Calculated properties

CsPdC2N2Br (I4/mmm) (at p = 4 GPa) was studied in r2SCAN, where its volume equals 21.8 Å³ per atom.
In6PSb5 (Pmm2) was studied in PET-OMAD-S (machine-learned potential), where its volume equals 32.9 Å³ per atom.
Ba4NiAgO8 (Cmmm) (+2% [100] uniaxial strain) was studied in PET-OMat-S (machine-learned potential), where its volume equals 16.3 Å³ per atom.
In2Ge2O7 (Fd-3m) (+1.5% biaxial strain in the (111) plane) was studied in PET-OMAD-S (machine-learned potential), where its volume equals 10.7 Å³ per atom. As measured, unstrained In2Ge2O7 (C2/m) has a volume of 12.73 Å³/atom (300 K, diffraction).
Ta2Ru3CrN6 (C2/m) was studied in PBEsol, where its volume equals 9.7 Å³ per atom.
C7H4BrNSe (P2_1) was studied in r2SCAN+D3(BJ), where its volume equals 12.9 Å³ per atom.
Within vdW-DF3-opt2, Sr2RhFeSi2 (P-4m2) is found to have a volume of 22.9 Å³ per atom.
Within PET-OMat-S (machine-learned potential), TiNb2Si2 (P4/mbm) ((001) biaxial strain, ε = -2.25%) is found to have a volume of 15.3 Å³ per atom.
Within rVV10, RhSbSe4 (C2/m) is found to have a volume of 24.5 Å³ per atom.
Within vdW-DF3-opt2, HfMn2As2 (I4/mmm) is found to have a volume of 14.7 Å³ per atom.
Within HSE06+D3, C10H4F2O2S (Pnma) is found to have a volume of 11.4 Å³ per atom. In experiments on it, the volume is 11.22 Å³/atom (120 K, diffraction).
Mg2SiTe4 (I-42m) was studied in rVV10, where its volume equals 34.8 Å³ per atom.
GeSe (P6_3/mmc) ((10-10) biaxial strain, ε = -1.2%) was studied in PBEsol, where its volume equals 21.4 Å³ per atom. Measurements on unstrained GeSe (Pnma) find a volume of 22.57 Å³/atom (diffraction).
BaSb (P6_3/mmc) was studied in r2SCAN, where its volume equals 42.9 Å³ per atom.
Within HSE06, Fe2WCSn (P4/mmm) is found to have a volume of 13.5 Å³ per atom.
NaBa2O6At (Fm-3m) was studied in r2SCAN, where its volume equals 15.3 Å³ per atom.
L12 Fe3Pt (Pm-3m) was studied in PBEsol, where its volume equals 12.4 Å³ per atom. When it is measured, the volume is 12.97 Å³/atom (diffraction).
La2ScAlO6 (C2/m) was studied in r2SCAN+rVV10, where its volume equals 12.0 Å³ per atom.
Within r2SCAN+D3(BJ), ordered ZrBr2.5Cl0.5 (Amm2) is found to have a volume of 30.5 Å³ per atom.
MgCu2SiS2TeSe (Cm) (Cm order with 67% unlike pairs) was studied in r2SCAN, where its volume equals 21.4 Å³ per atom.
CoPt3Ni4 (Imm2) (+1% biaxial strain in the (100) plane) was studied in EAM (force field), where its volume equals 12.1 Å³ per atom.
Within HSE06, Ir2CoPdSi2 (P3m1) (-1% biaxial strain in the (0001) plane) (remark: doubtful) is found to have a volume of 13.3 Å³ per atom.
C6H8N2O2 (P21/c) (at 4 GPa) was studied in r2SCAN+rVV10, where its volume equals 7.2 Å³ per atom. In experiments on C6H8N2O2 (P21/c) at ambient pressure, the volume is 9.31 Å³/atom (293 K, diffraction).
Ta2Te3 (C2/m) (-1% [010] uniaxial strain) was studied in rev-vdW-DF2, where its volume equals 26.2 Å³ per atom. Experiment gives unstrained Ta2Te3 (C2/m) a volume of 25.83 Å³/atom (diffraction).
1T-NbSe2 (-1.2% [11-20] uniaxial strain) was studied in LDA, where its volume equals 20.2 Å³ per atom. In the lab, unstrained NbSe2 (P-6m2) shows a volume of 21.56 Å³/atom (diffraction).
In2Ge2S7 (Fd-3m) (at p = 2 GPa) was studied in PBEsol, where its volume equals 19.8 Å³ per atom.
FePd3Cu (Cmcm) was studied in r2SCAN+rVV10, where its volume equals 13.6 Å³ per atom.
NaLa2TlSe3S (C2/m) (C2/m-type order, 50% pairs of dissimilar atoms) was studied in PET-MAD-S 1.6 (machine-learned potential), where its volume equals 30.1 Å³ per atom.
Within TM, As2O3 (P6_3mc) is found to have a volume of 12.1 Å³ per atom. Measurements on As2O3 (P21/c) find a volume of 15.74 Å³/atom (diffraction).
hexagonal Gd2O3 was studied in PBEsol, where its volume equals 13.9 Å³ per atom. In the lab, Gd2O3 (Ia-3) shows a volume of 15.80 Å³/atom (293 K, diffraction).
Within PET-MAD-S 1.6 (machine-learned potential), YAu2Al2 (I4/mmm) is found to have a volume of 19.6 Å³ per atom.
Within PET-OMat-S (machine-learned potential), Fe6AlSnC2 (P4/mmm) (P4/mmm-type order, 67% pairs of dissimilar atoms) is found to have a volume of 10.8 Å³ per atom.